Simulation summary

| Crystal | Space group | Method | Result | measured |
|---|---|---|---|---|
| tetragonal Cr5B3 | I4/mcm | r²SCAN+D3 | Cr spin magnetic moment ms 0.00 μ_B | - |
| monoclinic TlCr5Se8 | C2/m | r²SCANh | Cr spin magnetic moment ms 3.00 μ_B | - |
| orthorhombic CrAs | - | HSE06+D3 | Cr spin magnetic moment ms 2.98 μ_B; As spin magnetic moment ms 0.00 μ_B | ordered moment = 1.67 μB (MnP type, for Cr, double helix) |
| monoclinic CrP4 | C2/c | r²SCAN+rVV10 | Cr spin magnetic moment ms 1.42 μ_B | - |
| cubic Cr3Si | Pm-3n | HSE06 | Cr spin magnetic moment ms 3.28 μ_B | - |
| Cr3C2 | Pnma | AM05 | Cr spin magnetic moment ms 0.00 μ_B; C spin magnetic moment ms 0.00 μ_B | - |
| AlB2-type CrB2 | - | BEEF-vdW | Cr spin magnetic moment ms 1.37 μ_B | ordered moment = 0.5 μB (for Cr, in a cycloidal order, by neutron scattering, on a very thin sample) |
| orthorhombic Cr2SiO4 | Fddd | SCAN | Cr spin magnetic moment ms 2.84 μ_B | - |
| Cr7C3 | Pnma | r²SCAN0 | Cr spin magnetic moment ms 3.12 μ_B | - |
| rhombohedral Sr3Cr2O8 | R-3m | PBE+U | Cr spin magnetic moment ms 0.78 μ_B | - |
| corundum-type Cr2O3 | - | r²SCAN+U | Cr spin magnetic moment ms 2.40 μ_B | ordered moment = 2.76 μB (corundum, for Cr, extrapolated to 0 K) |
| spinel HgCr2Se4 | - | HSE06 | Cr spin magnetic moment ms 3.03 μ_B | ordered moment = 3 μB (for Cr, 2 K, saturation magnetization per Cr ion) |